crystal, symmetry, case, functional, remark, result, experiment
MgCdTe2, "P3m1, No. 156", -, GGA-PBEsol, -, lowest optical phonon at the zone centre (negative if imaginary) 16.27 cm⁻¹, -
CuBiF4, "R-3m, No. 166", -, r²SCAN, -, density 6.869 g/cm³; mean distance to the nearest neighbour 2.295 Å; lattice constant a 4.052 Å; lattice constant c 17.78 Å; mean distance from the Bi site to its 8 nearest neighbours 2.372 Å, -
TaNbBi2, "Imm2, No. 44", -, PW91, -, volume 24 Å³ per atom, -
B3 magnesium telluride, -, -, rSCAN, -, volume 34 Å³ per atom, MgTe (P63mc): volume 33.00 Å³/atom (diffraction)
AlB5N4As2, "P3m1, No. 156", -, MACE-MPA-0 (machine-learned potential), doubtful: it includes the strain energy of another functional's geometry, formation energy -0.1 eV per atom, -
lonsdaleite (carbon), -, -4.5% biaxial strain in the (10-10) plane, PET-OMat-S (machine-learned potential), -, volume 5 Å³ per atom, unstrained C (P63/mmc): volume 5.56 Å³/atom (diffraction)
Cd2SnS2Te, Imm2, -, PET-OMat-S (machine-learned potential), -, formation energy -0.4 eV per atom, -
TiNiIn, "Amm2, No. 38", -, GGA-PBE, -, density of states within about 0.4 eV of the Fermi level 0.915 states/eV per atom; spin polarisation near the Fermi level 6.06 %; largest spin moment on one atom 0.632 μB, -
Au2BiInO4, "P-3m1, No. 164", -, MACE-MPA-0 (machine-learned potential), -, elastic constant C44 21.29 GPa; Poisson's ratio (Hill average) 0.373; longitudinal speed of sound in a polycrystal 3.639 km/s; transverse speed of sound in a polycrystal 1.637 km/s; elastic Debye temperature 213.6 K, -
double perovskite La2CrFeO6, "R-3, No. 148", -, GGA-PBEsol, doubtful, hole mass (harmonic mean over directions) 3.696 m_e, -
In5Cl9, "R-3c, No. 167", at 3 GPa, revTPSS, doubtful, hole mass (harmonic mean over directions) 2.897 m_e, -
MnCr2S4 (manganese thiochromite), "C2/m, No. 12", -, GGA-PBEsol, -, volume 16 Å³ per atom, MnCr2S4 (Fd-3m): volume 18.45 Å³/atom (diffraction)
NaRb3H4, "Pmmm, No. 47", Pmmm order, HSE06@PBE, -, computed band gap 3.3 eV, -
cubic BTO, "Pm-3m, No. 221", +5.4% shear strain between [110] and [001], PW91, -, energy relative to the unstrained cell 14.93 meV/atom; shear stress 6.805 GPa, -
shandite Ni3Pb2S2, -, -, DFT-LDA, -, computed band gap 0.0 eV, -
BaPbSn2O6, P4/mmm, -, GGA-PBEsol, -, lattice constant a 4.107 Å; lattice constant c 8.204 Å; density 8.136 g/cm³; mean distance to the nearest neighbour 2.216 Å; shortest distance from Ba to its first shell of neighbours 2.904 Å; longest distance from Ba to its first shell of neighbours 2.919 Å, -
CsRbGe2Cl6, "Pm, No. 6", +0.8% uniaxial strain along [100], revPBE+D3(BJ), doubtful, hole mass (harmonic mean over directions) 2.304 m_e, -
Mn2IrCo, "C2/m, No. 12", +3% biaxial strain in the (001) plane, GGA-PBEsol, not the ground state, longest distance from Mn to its first shell of neighbours 2.637 Å; strain normal to the (001) plane -2.146 %, -
PtAsF, -, "sheet, +3% uniaxial strain in its plane, at right angles to a shortest lattice vector", DFT-LDA, without LO-TO splitting, highest zone-center phonon frequency 344 cm⁻¹, -
ZrPdSn, "F-43m, No. 216", -, optB88-vdW, -, Poisson's ratio (Hill average) 0.301; longitudinal speed of sound in a polycrystal 4.836 km/s; transverse speed of sound in a polycrystal 2.579 km/s; elastic Debye temperature 305.5 K, -
HfZrN2, "P4/mmm, No. 123", -2% biaxial strain in the (001) plane, DFT-LDA, -, volume 11 Å³ per atom, -
Ta2O5 (tantala), "Pmmn, No. 59", at 12 GPa, GGA-PBEsol, -, computed band gap 2.2 eV, Ta2O5 (phase not stated) at ambient pressure: band gap 4.0 eV
Hg2AsBr, "R3m, No. 160", -, GGA-PBEsol, -, density 7.372 g/cm³; mean distance to the nearest neighbour 2.641 Å; lattice constant a 4.465 Å; lattice constant c 21.76 Å; mean distance from the Br site to its 4 nearest neighbours 2.991 Å, -
CsPb4As3, "P4/mmm, No. 123", on the lattice of CsHg4As3, r²SCAN, -, mean distance to the nearest neighbour 2.961 Å; mean distance from the Pb site to its 9 nearest neighbours 3.263 Å, -
Sn3Si5, "P-43m, No. 215", "+2.4% uniaxial strain along [111], other dimensions held", B3LYP, -, computed smallest direct gap 1.686 eV, -
MoSeTe, "P-6m2, No. 187", -, revPBE, doubtful, hole mass (harmonic mean over directions) 1.021 m_e, -
monoclinic cadmium orthotellurate, -, +1.5% biaxial strain in the (010) plane, GGA-PBEsol, -, lattice constant a 5.599 Å; lattice constant b 5.588 Å; lattice constant c 9.918 Å; density 7.269 g/cm³; mean distance to the nearest neighbour 2.034 Å; shortest distance from O to its first shell of neighbours 1.943 Å, "Cd3TeO6 (P21/c): a = 5.499, b = 5.639 Å (X-ray diffraction, on the paper's own axes)"
Na7LiB4O10, "P1, No. 1", +1% biaxial strain in the (001) plane, SevenNet-l3i5 (machine-learned potential), -, "energy relative to the unstrained cell 0.413 meV/atom; mean in-plane stress, positive in tension 0.555 GPa", -
TiTaSiGe, Pmmm, "+2.25% biaxial strain in the (001) plane, other dimensions held", DFT-LDA, -, density of states within about 0.2 eV of the Fermi level 0.502 states/eV per atom, -
CdCu3S3Se, "Amm2, No. 38", -, PET-MAD-S 1.6 (machine-learned potential), -, shear modulus (Hill average) 14.10 GPa; Young's modulus (Hill average) 39.76 GPa; Poisson's ratio (Hill average) 0.410; longitudinal speed of sound in a polycrystal 4.274 km/s; transverse speed of sound in a polycrystal 1.669 km/s; elastic Debye temperature 208.9 K, -
Li2CdZnF6, "R3, No. 146", -, HSE06@PBE, -, computed band gap 6.3 eV, -
SnGa4Se7, "Pc, No. 7", "+1% uniaxial strain along [001], other dimensions held", PET-OMAD-S (machine-learned potential), -, "energy relative to the unstrained cell 0.443 meV/atom; uniaxial stress, positive in tension 0.537 GPa", -